Computed values

With GGA-PBEsol, we obtain for B1 SiC a near-Fermi-level density of states (DOS, window half-width ≈ 0.2 eV) of 0.141 states/eV per atom and a total energy with respect to the R3m structure of 657.4 meV/atom.

Calculations on AlGa3P4 (Cm, monoclinic) with LDA yield a calculated band-gap energy of 1.34 eV.

Experimentally, BiTeCl (P63mc) has a band gap of 0.7 eV (polar hexagonal layered, optical spectroscopy). With rVV10, we obtain for BiTeCl (P63mc, hexagonal) a calculated direct band gap of 1.008 eV.

With LDA, we obtain for Ti2ZrPb3O9 (Pmm2, orthorhombic) (-0.75% uniaxial deformation along [100]) an average volume per atom of 12.9 A^3/atom.

With LDA, we obtain for SnCd3Te4 (Pm-3m, cubic) (remark: doubtful: it includes the strain energy of another functional's geometry) a ΔEf of -0.26 eV per atom.

Calculations on AlIn3N4 (Pm, monoclinic) ((001)-plane biaxial strain: +3%) with LDA yield a calculated band-gap energy of 0.16 eV.

Calculations on Pb2ScKO6 (Amm2, orthorhombic) with SevenNet-l3i5 (machine-learned potential) yield a ΔEf of -1.44 eV per atom.

Calculations on Al3ScN4 (Pmm2, orthorhombic) (fixed GaAl3N4 cell) with r²SCAN yield a frequency of the lowest Γ-point optical mode (negative values denote imaginary frequencies) of 178.2 cm^-1.